Simulation summary

According to vdW-DF3-opt2, CrB-type VB [Cmcm] (+2.4% biaxial strain in the (100) plane) (remark: without LO-TO splitting) has a top zone-centre optical mode of 718 1/cm.

At the r2SCAN level, PtGeSTe [#12] (remark: without LO-TO splitting) shows a top zone-centre optical mode of 330 1/cm.

According to PBEsol, RhAlF6 [#148] (remark: without LO-TO splitting) has a top zone-centre optical mode of 645 1/cm.

At the PBEsol level, Sc2S2Te [#71] (+1.5% biaxial strain parallel to (100)) (remark: without LO-TO splitting) shows a top zone-centre optical mode of 304 1/cm.

At the PBEsol level, ordered ZnSe0.5Te0.5 [#156] (remark: without LO-TO splitting) shows a top zone-centre optical mode of 225 1/cm.

At the PET-OMat-S (machine-learned potential) level, NbTi2Si2 [#127] (remark: without LO-TO splitting) shows a top zone-centre optical mode of 460 1/cm.

According to PBEsol, ScCuAg2 [P4mm] (remark: without LO-TO splitting) has a top zone-centre optical mode of 223 1/cm.

According to PET-MAD-S 1.6 (machine-learned potential), Al3Ru2 [#139] (-1.5% biaxial strain parallel to (110)) (remark: without LO-TO splitting) has a top zone-centre optical mode of 430 1/cm.

At the SevenNet-0 (machine-learned potential) level, InGa3P3Sb [R3m] (remark: without LO-TO splitting) shows a top zone-centre optical mode of 344 1/cm.

According to PBEsol, TiTaN2 [#36] (remark: without LO-TO splitting) has a top zone-centre optical mode of 611 1/cm.

At the CHGNet 0.3.0 (machine-learned potential) level, Cu2LiKBr4 [#23] (+0.5% strain applied along the [010] axis) (remark: without LO-TO splitting) shows a top zone-centre optical mode of 285 1/cm.

At the r2SCAN level, ordered AlP0.5Sb0.5 [#160] (remark: without LO-TO splitting) shows a top zone-centre optical mode of 418 1/cm.

According to PBEsol, CoNi5 [P4/mmm] (+1.6% uniaxial strain along [110]) (remark: without LO-TO splitting) has a top zone-centre optical mode of 298 1/cm.

In experiments on ScVO4 (I41/amd) at ambient pressure, the highest zone-centre phonon is 914.2 cm⁻¹ (powder, Raman). At the MACE-MPA-0 (machine-learned potential) level, zircon scandium orthovanadate (at 8 GPa) (remark: without LO-TO splitting) shows a top zone-centre optical mode of 942 1/cm.

At the r2SCAN level, ScAcTeO6 [#149] (+2% strain along [0001], no Poisson relaxation) (remark: without LO-TO splitting) shows a top zone-centre optical mode of 686 1/cm.

At the HSE06 level, GaAlAu4Mg2Ca2 [#21] (remark: without LO-TO splitting) shows a top zone-centre optical mode of 309 1/cm.

At the r2SCAN level, CuInAl3GaSe8 [R3m] (remark: without LO-TO splitting) shows a top zone-centre optical mode of 361 1/cm.

At the HSE06 level, PtGaAgZn [P4mm] (remark: without LO-TO splitting) shows a top zone-centre optical mode of 186 1/cm.

According to SG4, ZnLa3O [Pm-3m] (remark: without LO-TO splitting) has a top zone-centre optical mode of 388 1/cm.

At the HSE03 level, TiRh3 [Pm-3m] (-3% uniaxial strain along [111]) (remark: without LO-TO splitting) shows a top zone-centre optical mode of 258 1/cm.

According to MACE-MPA-0 (machine-learned potential), TiAgF6 [P-1] (+1% biaxial strain in the (001) plane) (remark: without LO-TO splitting) has a top zone-centre optical mode of 602 1/cm.

At the LDA level, YbCs2Cl4 [#139] (remark: without LO-TO splitting) shows a top zone-centre optical mode of 277 1/cm.

At the MACE-MPA-0 (machine-learned potential) level, Ti3SbGa2N2 [#156] (remark: without LO-TO splitting) shows a top zone-centre optical mode of 501 1/cm.

According to r2SCAN, Sn2ScLiO6 [#146] (using the LiAlSn2O6 cell parameters) (remark: without LO-TO splitting) has a top zone-centre optical mode of 767 1/cm.

According to PBEsol, HgAg2SiS2Se2 [#42] (remark: without LO-TO splitting) has a top zone-centre optical mode of 465 1/cm.

At the r2SCAN level, Cu2Rb2SSe [#38] (remark: without LO-TO splitting) shows a top zone-centre optical mode of 405 1/cm.

According to BLYP, La2PtPdP2 [P-6m2] (remark: without LO-TO splitting) has a top zone-centre optical mode of 240 1/cm.

At the r2SCAN level, ZnHg2Cd2S5 [#160] (remark: without LO-TO splitting) shows a top zone-centre optical mode of 323 1/cm.

According to SevenNet-l3i5 (machine-learned potential), PtRuW2 [#139] (remark: without LO-TO splitting) has a top zone-centre optical mode of 190 1/cm.

In the lab, BiTe (P-3m1) shows a highest zone-centre phonon of 128 cm⁻¹ (film, Raman at room temperature). At the BEEF-vdW level, bismuth monotelluride (BiTe) [#225] (remark: without LO-TO splitting) shows a top zone-centre optical mode of 84 1/cm.

According to HSE06, magnesium ditantalate (MgTa2O6) [#136] (-1.6% strain applied along the [110] axis) (remark: without LO-TO splitting) has a top zone-centre optical mode of 917 1/cm.

At the PET-OMat-S (machine-learned potential) level, TiHf4Sc [#38] (-2.4% biaxial strain parallel to (100)) (remark: without LO-TO splitting) shows a top zone-centre optical mode of 226 1/cm.